Calculated properties

As measured, FeSi (P213) has a formation enthalpy of -19.2 kcal/mol (FeSi type).
Task: estimate the revTPSS result for ε-FeSi (P213).
Answer: formation energy -0.63 eV per atom

In experiments on WSe2 (P63/mmc), the highest zone-centre phonon is 310 cm⁻¹ (resonant Raman scattering).
Task: estimate the RPBE result for 2H-tungsten diselenide (remark: it relaxed far from the starting structure; without LO-TO splitting).
Answer: highest zone-center phonon 294 cm⁻¹

When TbInO3 (P63cm) is measured, the volume is 14.14 Å³/atom (273 K, diffraction).
Task: estimate the BEEF-vdW result for hexagonal terbium indate (No. 185).
Answer: volume 14.7 Å³ per atom

Task: estimate the HSE06 result for BaGa4Se7 (Pc).
Answer: formation energy -1.02 eV per atom

In experiments on CaCO3 (R-3c), the C33 is 85.2 GPa (calcite), the C44 is 32.7 GPa (calcite, single crystal, 298 K) and the C66 is 43.3 GPa (calcite, single crystal).
Q: What does revPBE give for calcite calcium carbonate (No. 167)?
A: The elastic constant C33 is 77.5 GPa, the elastic constant C44 is 28.4 GPa and the elastic constant C66 is 41.1 GPa.

Task: estimate the r2SCAN result for trigonal CaZn₂N₂ (No. 164).
Answer: formation energy -0.53 eV per atom

When SrS (Fm-3m) is measured, the cohesive energy is 218.4 kcal/mol (experimental atomization energy per formula unit).
Task: estimate the RPA result for rock-salt strontium sulphide (No. 225) (geometry from r2SCAN plus rVV10 nonlocal correlation).
Answer: cohesive energy 4.62 eV per atom

Task: estimate the HSE06 result for wurtzite-stannite Cu₂MgSiS₄.
Answer: formation energy -0.86 eV per atom

Measurements on Cu2ZnSiS4 (Pmn21) find a = 7.437, b = 6.4, c = 6.139 Å (single crystal, 296 K, single-crystal X-ray diffraction, on the paper's own axes).
Q: What does revPBE give for wurtz-stannite copper zinc silicon sulfide?
A: The lattice constant a is 7.447 Å, the lattice constant b is 6.528 Å and the lattice constant c is 6.212 Å.

As measured, Co2TiAl (Fm-3m) has a = 5.847 Å.
Q: What does revTPSS give for Heusler Co₂TiAl?
A: The lattice constant a is 5.771 Å.

Q: What does revPBE give for triclinic ZnMoO₄ (zinc molybdate) (No. 2) (remark: of the electrons alone, at long wavelengths)?
A: The refractive index is 1.87 and the birefringence is 0.0934.

Experiment gives Fe3Ga (Pm-3m) a volume of 12.45 Å³/atom (diffraction).
Q: What does r2SCANh give for D03 Fe3Ga (Fm-3m)?
A: The volume is 12.6 Å³ per atom.

As measured, PbBi2S4 (Pnma) has a volume of 25.19 Å³/atom (diffraction).
Q: What does HSE06+D3 give for galenobismutite (PbBi₂S₄)?
A: The volume is 23.8 Å³ per atom.

In the lab, SrB4O7 (Pmn21) shows a formation enthalpy of -3332.6 kJ/mol (orthorhombic, 298 K).
Task: estimate the RPBE result for orthorhombic SrB₄O₇ (strontium tetraborate) (No. 31).
Answer: formation energy -2.42 eV per atom

Q: What does revPBE give for 1T-vanadium diselenide?
A: The formation energy is -0.66 eV per atom.

Q: What does RPBE give for Li2WO3(TeO3) (P21/c)?
A: The formation energy is -1.75 eV per atom.

Task: estimate the r2SCAN+rVV10 result for B2 zirconium cobalt (No. 221).
Answer: cohesive energy 5.80 eV per atom

In experiments on PtGe (Pnma), a = 5.732, b = 3.701, c = 6.088 Å (diffraction, on the paper's own axes).
Task: estimate the r2SCAN+D3 result for MnP-type platinum monogermanide.
Answer: lattice constant a 5.741 Å, lattice constant b 3.694 Å and lattice constant c 6.094 Å

Measurements on TmAu2 (I4/mmm) find a volume of 19.69 Å³/atom (diffraction).
Task: estimate the PET-OMat (a learned potential that was trained on PBE), at its own relaxed structure and not DFT's result for tetragonal TmAu₂ (No. 139).
Answer: volume 20.5 Å³ per atom

As measured, GdFe2 (Fd-3m) has a formation enthalpy of -34.79 kJ/mol, or -0.1202 eV/atom (298 K, solution calorimetry in molten Al).
Task: estimate the B3LYP result for C15 GdFe₂ (No. 227).
Answer: formation energy 0.04 eV per atom

Experimentally, Ga2S3 (Cc) has a = 11.127, b = 6.412, c = 7.038 Å (monoclinic alpha'-Ga2S3, 300 K, powder XRD, on the paper's own axes).
Task: estimate the BLYP result for monoclinic gallium sesquisulfide.
Answer: lattice constant a 11.762 Å, lattice constant b 6.712 Å, lattice constant c 7.281 Å and cell angle β 121.23 degrees

As measured, ZnSb (Pbca) has a longitudinal speed of sound of 4.088 km/s (polycrystal, 295 K, ultrasonic pulse-echo).
Q: What does r2SCAN give for orthorhombic zinc monoantimonide (No. 61)?
A: The longitudinal speed of sound is 4.03 km/s.

Experimentally, NaCl (Fm-3m) has a volume of 22.42 Å³/atom (295 K, diffraction).
Q: What does r2SCAN, at 300 K with vibrations give for rock-salt NaCl?
A: The volume is 22.8 Å³ per atom.

Measurements on ScRu (Pm-3m) find a formation enthalpy of -89 kJ/mol (give or take 0.023, by direct synthesis calorimetry).
Task: estimate the LAK result for B2 ScRu (No. 221).
Answer: formation energy -0.60 eV per atom